Computed values

SevenNet-0 (machine-learned potential) predicts that La2 Mg1 O6 Sn1 (space group No. 148) has a volume of 13 Å³/atom. DFT-HSE06 predicts that PNO (space group I212121) has a calculated smallest direct gap of 7.263 eV. DFT-PBEsol predicts that Pd3 Zr1 (space group No. 139) has a formation energy of -0.8 eV/atom. Experimentally, Pd3 Zr1 (P63/mmc) has a formation enthalpy of -338 kJ/mol. DFT-PBEsol predicts that B4 Hf1 Y1 (space group No. 191) (periodic 1/1 multilayer) (remark: doubtful: two programs disagree under PBEsol) has a resistivity from phonons at 300 K (along c) of 9.905 μΩ cm. DFT (LDA) gives Li1 Na2 S3 Sb1 Se1 (space group No. 8) a calculated smallest direct gap of 1.515 eV. WC gives Mg2 S3 Te1 Zn2 (space group No. 156) (remark: without LO-TO splitting) a highest zone-center phonon of 392 cm-1. DFT-r2SCAN predicts that Ge9 Sn5 (space group No. 160) has a volume of 27 Å³/atom. SevenNet-0 (machine-learned potential) predicts that C1 Ti2 (space group No. 164) has a volume of 13 Å³/atom.